DFT results

compound & symmetry & system & theory & remark & calculated E$_{g}$^dir [eV] & lab value \\
\hline
tetragonal CsLaNb$_{2}$O$_{7}$ & P4/mmm & - & DFT (PBEsol) & - & 1.847 & - \\
CoSb$_{3}$ skutterudite & - & - & r2SCAN meta-GGA & - & 0.414 & band gap = 0.23 eV (skutterudite) \\
orthorhombic ordered Mg$_{0.75}$Hg$_{0.25}$O & Cmmm & (100) biaxial strain, ε = -1.5% & AM05 & - & 1.088 & - \\
rhombohedral ordered RuGe$_{0.25}$Si$_{0.75}$ & R3 & uniaxial strain ∥ [0001]: -0.75% & HSE06@PBE & doubtful: the step to a band edge, which was taken from another method's bands, may not hold here & 0.370 & - \\
orthorhombic ordered Cd$_{0.5}$Zn$_{0.5}$Hf$_{2}$O$_{5}$ & Amm2 & - & DFT (PBEsol) & - & 3.594 & - \\
monoclinic As$_{2}$GaIn$_{2}$P & Cm & - & DFT (PBEsol) & doubtful: the gap is so narrow that the bands may be crossed or inverted & 0.089 & - \\
orthorhombic AlB$_{3}$N$_{4}$ & Pmm2 & at 1.5 gigapascals & HSE06 hybrid DFT & - & 4.133 & - \\
tetragonal ordered ZnS$_{0.5}$Se$_{0.5}$ & P-4m2 & (001) biaxial strain, ε = +2.25% & rVV10 & - & 1.086 & - \\
trigonal ordered In$_{0.5}$Al$_{0.5}$As & P3m1 & - & HSE06@PBE & - & 1.186 & - \\
HgZnS2 & P3m1 & on the lattice of HgZnSe2 & DFT (PBE) & doubtful: the gap is so narrow that the bands may be crossed or inverted & 0.135 & - \\
GeBi3SbSe7 & P3m1 & - & HSEsol & doubtful: the step to a band edge, which was taken from another method's bands, may not hold here & 0.485 & - \\
hexagonal MgO$_{3}$Zn$_{2}$ & P6$_{3}$mc & - & HSE06@PBE & - & 3.060 & MgO3Zn2 (alloy, P63mc): band gap = 3.99 eV (film, optical transmission) \\
tetragonal Ba$_{2}$InO$_{6}$Sb & P4/mmm & - & HSE06 hybrid DFT & doubtful: the step to a band edge, which was taken from another method's bands, may not hold here & 2.477 & - \\
trigonal BrI$_{2}$K$_{3}$ & P-3m1 & - & DFT (PBE) & - & 3.798 & - \\
trigonal ordered In$_{0.25}$Ga$_{0.75}$Te$_{0.25}$Se$_{0.75}$ & P3m1 & (0001) biaxial strain, ε = +0.75% & PBE+D3 & - & 0.252 & - \\
GeSe & - & nanosheet, in the GeS lattice & HSE06@PBE & - & 1.068 & - \\
orthorhombic ordered Hg$_{0.5}$Cd$_{0.5}$Se$_{0.5}$Te$_{0.5}$ & Pmm2 & - & HSE06 hybrid DFT & - & 0.492 & - \\
NaSH & P4/nmm & - & PBEsol+D3(BJ) & - & 3.346 & - \\
monoclinic ordered Hf$_{0.5}$Zr$_{0.5}$O$_{2}$ & Pc & - & HSE06@PBE & - & 6.292 & - \\
MgHfO3 & R3m & on the lattice of MgTiO3 & PW91 & - & 2.459 & - \\
cadmoselite (CdSe) & - & uniaxially strained by +1% along [0001], zero transverse strain & HSE06@PBE & - & 1.258 & unstrained CdSe (hexagonal, P63mc): band gap = 1.75 eV \\
orthorhombic CaO$_{6}$PbZr$_{2}$ & Amm2 & - & HSE06@PBE & - & 4.520 & - \\
HgZn2SeTe2 & P3m1 & at 4 GPa & B3LYP & - & 0.961 & - \\
orthorhombic ordered Sc$_{0.5}$In$_{0.5}$N & Pmn2$_{1}$ & uniaxial strain ∥ [001]: +2.4% & GW (G0W0 from PBE) & - & 2.222 & - \\
cubic Br$_{6}$K$_{2}$Te & Fm-3m & at 2 gigapascals & HSE06@PBE & doubtful: the step to a band edge, which was taken from another method's bands, may not hold here & 2.690 & - \\
CuPt-ordered InAlP2 & R3m & - & PW91 & - & 1.398 & In0.5Al0.5P (zincblende random alloy, F-43m): smallest direct gap = 2.6 eV (film, low-temperature optical absorption) \\
tetragonal O$_{6}$Pb$_{2}$SnZr & P4/mmm & - & PBE0@PBE & - & 4.258 & - \\
tetragonal YOCl & P4/nmm & - & DFT (PBEsol) & - & 5.149 & - \\
orthorhombic AgRb$_{2}$Sb & Cmcm & +1.6% (100) biaxial strain, out-of-plane dimension fixed & HSE06@PBE & - & 1.855 & - \\
AlBNP & P-6m2 & +3% uniaxial strain along [11-20], other dimensions held & RPBE+D3 & - & 0.550 & - \\
Ga7InP8 & P3m1 & - & HSE06@PBE & - & 1.703 & - \\
CdSn2ZnO4 & Imm2 & at 1.5 GPa & HSE06@PBE & - & 1.439 & - \\